First-principles data

With PBE, we obtain for tetragonal CoMnNi6 (P4/mmm) (+1.5% shear strain between [100] and [001]) a N(E) within ~0.2 eV of EF of 1.171 states/eV per atom, an electron spin polarization in an energy window around EF of -64.24 %, a maximum local spin moment of 3.389 Bohr magnetons, an E_strained − E_unstrained of 1.024 meV per atom and a stress in shear of 1.949 GPa.
Calculations on matlockite (ClFPb) (-1% biaxial strain in the (100) plane) with PBEsol yield a total (electronic + ionic) dielectric constant of 36.3.
With r2SCAN, we obtain for orthorhombic HORb (Cmcm) a minimum optical phonon frequency ω_min at the Γ point (imaginary modes negative) of -333.8 cm⁻¹.
Calculations on alpha-AlCaF5 (C2/c) (+4.5% shear strain between [001] and [010]) with PBE yield an electron effective mass m* of 0.57 m0.
Calculations on orthorhombic Nb2Pd3Se8 (Pbam) with PET-OMat-S (machine-learned potential) yield an average volume per atom of 24.4 A^3/atom.
Experimentally, CdTe (P63mc) has a band gap of 1.47 eV (film, UV-Vis absorption). With revPBE+D3, we obtain for hexagonal CdTe a calculated band gap Eg of 0.93 eV.
Measurements on unstrained SeZn (zincblende, F-43m) find a band gap of 2.7 eV (298 K). With HSE06@PBE, we obtain for hexagonal SeZn (P63mc) (on the lattice of ZnS) a calculated band gap Eg of 2.92 eV.
With AM05, we obtain for thortveitite-type In2O7Si2 (on the lattice of Sc2Si2O7) a calculated band gap Eg of 3.15 eV.